Calculated properties

r2SCAN predicts that Na2MgNb4O8 (P2/m) has a total magnetic moment per atom of 0.0 Bohr magnetons per atom.

As measured, InSb (F-43m) has a band gap of 0.17 eV (ZnS type, 298 K). HSE06 predicts that indium antimonide (InSb) has a calculated direct gap Eg^dir of 0.26 eV.

r2SCAN predicts that Sr4TiTa3O12(321) surface (Im-3m) has a specific surface energy of 1.4 J/m².

Boltzmann equation in PET-MAD, on a structure that the potential relaxed and DFT didn't predicts that IrSbTe (P2_13) (temperature: 300) has a Tr(κL)/3 at 300 K (BTE, ML interatomic potential) of 16.97 W/(m K), a κL along the highest-κL direction (BTE, MLIP, 300 K) of 16.97 W/(m K), a smallest principal value of the MLIP-based BTE lattice thermal conductivity tensor at 300 K of 16.97 W/(m K), a κL,max/κL,min at 300 K (MLIP, BTE) of 1.00, a Tr(κL)/3 of the isotope-pure crystal at 300 K from the phonon Boltzmann equation with an ML interatomic potential of 17.47 W/(m K) and a mean relative phonon linewidth at 300 K (BTE, machine-learning potential) of 0.22 %.

r2SCAN+U predicts that Zr2TiO3 (P-6) has a mean atomic volume of 12 Å³ per atom.

HSE06 gives In4S3 (C2/m) a calculated direct gap Eg^dir of 1.40 eV.

PBEsol gives BaAg4Cd(100) surface (Cmmm) a specific surface energy of 0.8 J/m².

r2SCAN predicts that Cu2CdGeTe2S2 (C2) has a modulus of rigidity (G) of 26 GPa and a Young's modulus of 67 GPa.

Measurements on AgInSe2 (I-42d) find a highest zone-centre phonon of 219 cm⁻¹ (single crystal, polarised far-infrared reflectivity at room temperature). r2SCAN+rVV10, harmonic gives AgInSe2 (R3m) (element: Ag) a lowest Γ-point optical phonon frequency (r2SCAN, negative if imaginary) of 30 cm-1, a highest zone-centre mode frequency from r²SCAN, neglecting LO–TO splitting of 218 cm-1, a lowest phonon frequency at cell-doubling wave vectors from r2SCAN (negative values denote imaginary modes) of 11 cm-1, a most negative vibrational frequency with the r2SCAN meta-GGA (0 if all frequencies are real) of 0 cm-1, a maximum phonon frequency (r2SCAN) of 231 cm-1 and a phonon DOS centroid (r2SCAN) of 111 cm-1.

r2SCAN+rVV10 predicts that Re3H(110) surface (Immm) has an E_vac − EF of 4.9 eV.

TASK gives LiNbO3-type zinc metatitanate (R3c) a calculated TASK band gap indirectness (E_dir − Eg) of 0.05 eV.

HSE06 predicts that AgScSe2 (I4_1/amd) has a calculated band gap of 1.0 eV.

r2SCAN gives SnSi2O6 (C2/c) (remark: without LO-TO splitting) a highest-frequency Γ mode without LO–TO splitting of 1121 cm-1.

r2SCAN gives Li3Ag2F4 (R-3m) a total magnetic moment per atom of 0.0 Bohr magnetons per atom.

r2SCAN predicts that zincblende magnesium selenide (temperature: 300) has a c-axis phonon thermal conductivity κph at T = 300 K (Boltzmann transport equation, r²SCAN meta-GGA) of 26.88 W/(m K).

r2SCAN predicts that Na2LiTaNb2O6 (P-6m2) has a mean atomic volume of 11 Å³ per atom.

r2SCAN+rVV10 gives CsPrGaPS2 (Cmcm) a ρ_calc of 4.09 g/cm³ and a signed distance to the hull of all other phases (positive above) of 140 meV per atom.

HSE06 predicts that SrFe2O4 (Pca2_1) has a calculated band gap of 4.3 eV.

r2SCAN+rVV10 gives MgSe2 (Pnnm) (temperature: 300) a c-axis phonon thermal conductivity κph at T = 300 K (Boltzmann transport equation, r²SCAN meta-GGA) of 9.02 W/(m K).

r2SCAN predicts that Ta2VIr3Ge3(010) surface (Imm2) has an E_vac − EF of 4.4 eV.

HSEsol gives TlGa3Al4I16 (P2) a calculated band gap of 3.7 eV.

HSE06 predicts that Ba2ZnBi2 (Ibam) (remark: without spin-orbit coupling) has a calculated band gap of 0.6 eV.

r2SCAN predicts that Al2SeO6 (P-31m) (temperature: 300) has a phonon thermal conductivity κph in the direction where it is highest, from the Boltzmann equation with r2SCAN at 300 K of 43.01 W/(m K), a directionally averaged lattice thermal conductivity κl at 300 K for a monoisotopic composition (Peierls–Boltzmann equation, r2SCAN) of 35.98 W/(m K), a four-phonon scattering rate of heat-carrying phonons normalized to their total rate at 300 K (Boltzmann equation, r2SCAN functional) of 2.1 %, a phonon mean free path at 50% cumulative lattice thermal conductivity at 300 K (BTE, r2SCAN) of 46.5 nm, a lattice thermal conductivity κa at 300 K from r2SCAN BTE calculations of 31.25 W/(m K) and a κph(300 K) parallel to b from the Peierls–Boltzmann equation at the r²SCAN level of 31.25 W/(m K).

HSE06 gives Zn2Be3Si5N10 (Pna2_1) a calculated band gap of 6.3 eV.

r2SCAN predicts that aluminum arsenate (AlAsO4) (I4_1md) has a calculated direct gap Eg^dir of 1.67 eV.

r2SCAN gives Ti8CN6 (Fm-3m) a mean atomic volume of 10 Å³ per atom.

G0W0 with the Bethe-Salpeter equation (from r2SCAN) predicts that magnesium tungstate (MgWO4) (C2/m) has a G0W0-BSE energy of the first direct exciton of 4.37 eV and a calculated exciton binding energy included in the optical gap of 1.08 eV.

r2SCAN+rVV10 predicts that the (211) surface of Cs2(NO3)Br (Pnma) has a specific surface energy of 0.3 J/m².

r2SCAN gives Mo3N4 (Pnnm) a highest magnetic moment on any atom of 0.78 Bohr magnetons, a magnetization of 0.00 T, a magnitude of the spin polarization at the Fermi level of 0.00 % and an energy change from FM to the most stable non-FM ordering of -111 meV per magnetic atom.

r2SCAN predicts that MgAl2SiO6 (R3) has a ΔEf of -3.1 eV atom⁻¹.

r2SCAN predicts that K12WO6 (R-3) has a modulus of rigidity (G) of 3 GPa and a Young's modulus of 7 GPa.

r2SCAN+rVV10 gives KTlSn2O6 (Fm-3m) a ρ_calc of 7.23 g/cm³, a signed distance to the hull of all other phases (positive above) of 269 meV per atom, a crystal binding energy relative to isolated atoms of 4.11 eV atom⁻¹ and a N(EF) of 0.57 per eV per atom.